Computed values

When a two-dimensional structure of Ge2SSe (space group Pm) (1 layer thick) is calculated with rev-vdW-DF2, the cleavage energy Ecl is 0.50 J/m2.
When phosphorus substituting for carbon (PC) in ZnSiCS (space group R3m) (1/7 substitution) is calculated with r2SCAN, the ΔE_sub is -1.58 eV.
We ran PBE on a neutral H interstitial in Mg3ZnIn2 (space group P-62m) (36-atom cell, from the pure elements) and found that its formation energy is 0.33 eV.
We ran PBEsol on the (100) MoFeP surface (space group Pnma) (t_film = 5.9 Å) (remark: doubtful) and found that its vacuum work function is 4.86 eV.
When the (010) InGaAl2P4 surface (space group Cm) (t_film = 9.8 Å) is calculated with r2SCAN (remark: doubtful: it includes the strain energy of another functional's geometry), the surface formation energy is 0.90 J/m2.
We ran r2SCAN on the (100) tetragonal ZrO2 surface (t_film = 10.9 Å) and found that its VBM depth below vacuum is 6.09 eV.
We ran PBEsol on Cd3ZnS4 (space group P-43m) and found that its density ρ is 4.731 g/cm^3, its average distance from each atom to its closest neighbor is 2.408 Å, its lattice parameter along the a axis is 5.712 Å and its average bond length from S to its 4 closest atoms is 2.476 Å.
We ran HSE06@PBE on the (001) rutile GeO2 surface (t_film = 7.3 Å) and found that its calculated band gap is 2.01 eV. In experiments on bulk GeO2 (rutile, P42/mnm), the band gap is 4.6 eV (single crystal, spectroscopic ellipsometry).
When the (100) surface of IrCuAl4 (space group I422) (9.0 Å film) is calculated with PBE, the vacuum work function is 4.06 eV.
We ran PBEsol on phosphorus substituting for oxygen (PO) (next to 1 Nb and 1 Ta) in TaNbO5 (space group P21/m) (1/20 substitution) and found that its M_tot per cell is 1 Bohr magnetons and its largest local magnetic moment (spin contribution) is 0.894 Bohr magnetons.
When Na3Cl2I (space group P-3m1) is calculated with PET-OMAD-S+D3(BJ) (machine-learned potential) (remark: without LO-TO splitting), the highest phonon wavenumber at q = 0 (without LO–TO splitting) is 226 1/cm.
When Mg2SnS3 (space group Immm) is calculated with SevenNet-l3i5 (machine-learned potential), the volume per atom is 20.2 Å³/atom.